Computed values

At the PET-OMat-S (machine-learned potential) level, cubic Y$_3$TlZnAs$_4$ (space group P-43m, cubic) shows a bulk modulus K of 37 GPa.
According to PET-OMat-S (machine-learned potential), rhombohedral ordered Mg$_{0.5}$Hg$_{0.5}$Se$_{0.5}$Te$_{0.5}$ (space group R3m, rhombohedral) has a bulk modulus K of 38 GPa.
According to DFT-PBE, Pt3Au (space group Pm-3m) has a bulk modulus K of 219 GPa.
According to DFT-PBE, In4SbAsP2 (space group P-42m) has a bulk modulus K of 49 GPa.
At the PET-OMAD-S (machine-learned potential) level, gallium arsenide shows a bulk modulus K of 64 GPa. When GaAs (F-43m) is measured, the bulk modulus is 75.4 GPa (zincblende).
At the DFT (LDA) level, rhombohedral ordered In$_{0.25}$Ga$_{0.75}$Sb$_{0.25}$P$_{0.75}$ (space group R3m, rhombohedral) shows a bulk modulus K of 74 GPa.
According to rigid-ion Morse (force field), orthorhombic ordered Al$_2$Sn$_{0.5}$Si$_{0.5}$O$_5$ (space group Amm2, orthorhombic) (remark: doubtful: it relaxed to a cell whose proportions differ from the given one's by over 8%) has a bulk modulus K of 198 GPa.
At the PET-MAD-S 1.6+D3(BJ) (machine-learned potential) level, monoclinic ZrSnS$_4$ (space group P2/m, monoclinic) shows a bulk modulus K of 35 GPa.
At the DFT-PBE level, Ga2Al2N3P (space group P3m1) shows a bulk modulus K of 140 GPa.
According to SevenNet-l3i5+D3(BJ) (machine-learned potential), tetragonal scandium tantalate (space group I-4m2, tetragonal) has a bulk modulus K of 178 GPa.
According to DFT-PBEsol, triclinic Te$_4$S$_5$ (space group P1, triclinic) has a bulk modulus K of 21 GPa.
According to SevenNet-l3i5 (machine-learned potential), trigonal SrBiSbO$_6$ (space group P312, trigonal) has a bulk modulus K of 78 GPa.
According to PET-OMat-S+D3(BJ) (machine-learned potential), orthorhombic ordered Mg$_{0.5}$Hg$_{0.5}$Se$_{0.25}$S$_{0.75}$ (space group Fmm2, orthorhombic) has a bulk modulus K of 55 GPa.
According to PBE+D3(BJ), monoclinic TaSnSe$_4$ (space group P2/m, monoclinic) has a bulk modulus K of 36 GPa.
At the PET-OMAD-S+D3(BJ) (machine-learned potential) level, NaLi3InVO6 (space group P1) shows a bulk modulus K of 62 GPa.
According to PET-MAD-S 1.6 (machine-learned potential), NbMoCN (space group P3m1) has a bulk modulus K of 269 GPa.
According to SevenNet-0 (machine-learned potential), monoclinic CoNiPd$_2$Ge$_2$Si$_2$ (space group Pm, monoclinic) has a bulk modulus K of 134 GPa.
At the MACE-MPA-0+D3(BJ) (machine-learned potential) level, monoclinic gallium metaphosphate (space group Cc, monoclinic) shows a bulk modulus K of 64 GPa.
At the DFT-PBEsol level, tetragonal ordered Ga$_{0.4}$Al$_{0.6}$P$_{0.2}$As$_{0.8}$ (space group I-4m2, tetragonal) shows a bulk modulus K of 74 GPa.
At the rev-vdW-DF2 level, trigonal ordered Mg$_{0.75}$Zn$_{0.25}$I$_2$ (space group P-3m1, trigonal) shows a bulk modulus K of 18 GPa.
According to PET-OMat-S (machine-learned potential), orthorhombic Hf$_4$TiCrC$_2$N$_4$ (space group Amm2, orthorhombic) has a bulk modulus K of 236 GPa.
According to GFN1-xTB (tight binding), triclinic HfPbSi$_4$N$_8$ (space group P1, triclinic) has a bulk modulus K of 152 GPa.
According to DFT (LDA), tetragonal zinc selenide (space group P4/nmm, tetragonal) has a bulk modulus K of 30 GPa. Measurements on ZnSe (F-43m) find a bulk modulus of 62.5 GPa.
According to MACE-MPA-0+D3(BJ) (machine-learned potential), orthorhombic antimony telluride (space group Pnma, orthorhombic) has a bulk modulus K of 24 GPa. In experiments on Sb2Te3 (alpha, rhombohedral, R-3m), the bulk modulus is 36.1 GPa (powder, equation of state from earlier experiments).